## CeS (Fm$\bar{3}$m, cubic)
DFT (r2SCAN) results
cell parameter a: 5.808 angstrom
experiment: a = 5.763 Å (NaCl type)

## SnF4 (I4/mmm)
r2SCANh results
cell parameter a: 4.062 angstrom
cell parameter along the c axis: 7.849 angstrom
experiment: a = 4.048, c = 7.93 Å (SnF4 type)

## ThSi (Pnma)
AM05 results
cell parameter a: 7.905 angstrom
cell parameter along the b axis: 4.069 angstrom
cell parameter along the c axis: 5.832 angstrom
experiment: a = 7.88, b = 4.15, c = 5.89 Å (diffraction, on the paper's own axes)

## K$_2$EuSiSe$_5$ (P2$_1$/c, monoclinic)
vdW-DF3-opt2 results
cell parameter a: 11.622 angstrom
cell parameter along the b axis: 9.750 angstrom
cell parameter along the c axis: 8.760 angstrom
β: 90.52 °

## α-Co (P6$_3$/mmc, hexagonal)
r2SCANh results
cell parameter a: 2.463 angstrom
cell parameter along the c axis: 4.045 angstrom
experiment: a = 2.51, c = 4.09 Å

## Rb$_3$Sb$_2$Br$_9$ (P$\bar{3}$m1, trigonal)
PBE+D3 results
cell parameter a: 7.787 angstrom
cell parameter along the c axis: 9.652 angstrom
experiment: a = 7.939, c = 9.718 Å (diffraction)

## NiWO4 (P2/c)
r2SCAN+D4 results
cell parameter a: 4.570 angstrom
cell parameter along the b axis: 5.647 angstrom
cell parameter along the c axis: 4.893 angstrom
β: 89.77 °
experiment: a = 4.599, b = 5.664, c = 4.91 Å (powder X-ray diffraction, on the paper's own axes)

## zinc-blende CdS (F-43m)
HSE06+D3 results
cell parameter a: 5.808 angstrom
experiment: a = 5.832 Å (X-ray diffraction)

## cubic Laves phase HoPt$_2$
MS2 results
cell parameter a: 7.556 angstrom
experiment: a = 7.586 Å (diffraction)

## BaAl4Se7 (Pc)
vdW-DF-cx results
cell parameter a: 7.639 angstrom
cell parameter along the b axis: 6.506 angstrom
cell parameter along the c axis: 14.642 angstrom
β: 121.25 °

## SrIn$_2$O$_4$ (Pnma, orthorhombic)
DFT (LDA) results
cell parameter a: 9.693 angstrom
cell parameter along the b axis: 3.243 angstrom
cell parameter along the c axis: 11.383 angstrom
experiment: a = 9.809, b = 3.265, c = 11.449 Å (diffraction, on the paper's own axes)

## D024 TiNi$_3$
BEEF-vdW results
cell parameter a: 5.129 angstrom
cell parameter along the c axis: 8.381 angstrom
experiment: a = 5.101, c = 8.307 Å (D0_24)